First-principles data

compound	symmetry	case	functional	remark	result	measured
NbCo2Al3(110)	P4/mmm, tetragonal	t_film = 6.0 Å	hybrid DFT (HSE06)	-	electronic density of states near the Fermi level (within about 0.2 eV) 0.525 states/eV per atom	-
β-dimagnesium diphosphate	C2/m, monoclinic	-	DFT-PBEsol	-	volumetric mass density 3.147 g/cm³; average nearest-neighbor distance ⟨dNN⟩ 1.629 Å; lattice parameter a 6.448 Å; lattice parameter b 8.302 Å; length of lattice vector c 4.511 Å; cell angle beta (conventional cell) 103.4 deg	Mg2P2O7 (monoclinic, P21/c): density 3.058 g/cm³
Ag3ICl2Br6	C2/m, monoclinic	-	DFT (r2SCAN)	-	cell volume per atom 29.5 A^3/atom	-
MgCo4Sn6	I-42m, tetragonal	-	DFT-PBEsol	-	cell volume per atom 18.1 A^3/atom	-
HfRu2Ge	Fm-3m	Al substituting for Ge, 1 in 8	hybrid DFT (HSE06)	-	electronic density of states near the Fermi level (within about 0.4 eV) 0.099 states/eV per atom	-
NiAgSe3	C2/m, monoclinic	-	DFT (LDA)	doubtful: it includes the strain energy of another functional's geometry	formation energy per atom -0.12 eV/atom	-
La3NPSb	P21/m	(110) surface, 11.5 Å film	DFT-PBEsol	-	calculated minimum vertical band gap 0.483 eV	-
germanium disulphide (GeS2)	Fdd2, orthorhombic	Cd_Ge center (site 1 of 2), substitution level 1/12	PET-MAD-S 1.6 (machine-learned potential)	-	substitution energy E_sub 1.33 eV	-
half-Heusler HfRuSb	-	Hf_Sb (q = 0) center, 24-atom supercell, referenced to the pure elements	DFT-PBEsol	-	formation energy E_f 0.32 eV	-
orthorhombic perovskite barium hafnium sulfide(001)	-	t_film = 10.4 Å	SG4	doubtful: the cells may differ in a second way, such as a distortion that only some of them made, so their differences needn't come from the stated change	VBM depth below vacuum 5.69 eV	-
Tl3CdSb	P21/m, monoclinic	-	hybrid DFT (HSE06)	-	electronic density of states near the Fermi level (within about 0.4 eV) 0.390 states/eV per atom; highest Γ-point phonon frequency of the simulation cell 85.92 cm^-1	-
TaW2Mo	F-43m, cubic	Mo_W (q = 0) center (next to 4 Mo and 4 W), supercell size: 32 atoms	hybrid DFT (HSE06)	-	electronic density of states near the Fermi level (within about 0.4 eV) 0.375 states/eV per atom	-
Fe11Co	P-6m2, hexagonal	-	DFT-PBEsol	-	electronic density of states near the Fermi level (within about 0.4 eV) 1.328 states/eV per atom	-
CsMg4P2As	P4/mmm, tetragonal	Ge_As center, substitution level 1/4	hybrid DFT (HSE06)	-	calculated largest spacing between adjacent energy levels near the Fermi level 1.455 eV; calculated E_LUMO − E_HOMO 0.000 eV; M_tot per cell 1 Bohr magnetons; max. atomic spin moment ms 0.213 Bohr magnetons	-
ordered Ta0.5Nb0.5Pd2	Cmmm, orthorhombic	-	hybrid DFT (HSE06)	-	cell volume per atom 15.7 A^3/atom	-
cadmium metastannate (CdSnO3)	R3c, rhombohedral	(11-20) face, t_film = 11.1 Å	HISS+SOC	-	calculated minimum vertical band gap 3.120 eV	bulk CdSnO3 (Pnma): band gap 3.0 eV (powder)